## HgZnSeTe (R3m, No. 160)
r2SCAN+D3(BJ) results
B_0: 52 GPa

## Ti₂S₃Se (Cm, No. 8), 2D form, 1 layer thick
DFT-LDA results
cleaving energy: 0.31 J/m²

## WMoS₄ (Cm, No. 8), 2D form, 2 ML
HSE06@PBE results
calculated lowest direct bandgap: 2.190 eV
experiment: bulk WMoS4 (alloy, P63/mmc): smallest direct gap = 1.92 eV (80 K, reflectance)

## BN, O substituting for N in a sheet, 1 in 16
vdW-DF-C09 results
work function φ: 1.62 eV